DFT results

Q: What does r2SCAN give for Ag$_{2}$CdZn$_{3}$Ga$_{2}$S$_{8}$ (space group P1, no. 1)?
A: The energy of formation is -0.78 eV per atom.

Task: estimate the r2SCAN result for KNa$_{2}$Bi (space group Fm-3m, no. 225).
Answer: energy of formation -0.53 eV per atom

Q: What does r2SCAN give for KV$_{4}$O$_{10}$ (space group Cmcm, no. 63)?
A: The energy of formation is -2.55 eV per atom.

Q: What does r2SCAN+rVV10 give for Sc2TaRu5Si2 (space group P4/mbm)?
A: The energy of formation is -0.76 eV per atom.

Q: What does r2SCAN+rVV10 give for K$_{4}$GeSe$_{4}$ (space group P-42$_{1}$c, no. 114)?
A: The energy of formation is -1.13 eV per atom.

Task: estimate the r2SCAN result for Y2ThIr (space group Pnma).
Answer: energy of formation -0.59 eV per atom

Task: estimate the r2SCAN+rVV10 result for Sc$_{3}$SeS$_{3}$ (space group I4$_{1}$32, no. 214).
Answer: energy of formation -2.13 eV per atom

Task: estimate the r2SCAN+rVV10 result for Cs$_{2}$GeSe$_{3}$ (space group C2/m, no. 12).
Answer: energy of formation -1.07 eV per atom

Q: What does LDA give for rock-salt LaSb (space group Fm-3m)?
A: The energy of formation is -1.26 eV per atom.
Measurements on it find a formation enthalpy of -261.1 kJ/mol, or -1.353 eV/atom (300 K, direct-reaction isoperibol calorimetry).

Task: estimate the HSE06 result for InV$_{3}$O$_{9}$ (space group C2/c, no. 15).
Answer: energy of formation -2.28 eV per atom

Task: estimate the r2SCAN result for PtIn$_{8}$(PF$_{6}$)$_{7}$F$_{6}$ (space group P1, no. 1).
Answer: energy of formation -2.51 eV per atom

Q: What does r2SCAN give for Y$_{3}$Hf$_{4}$N$_{8}$ (space group C2/m, no. 12)?
A: The energy of formation is -1.82 eV per atom.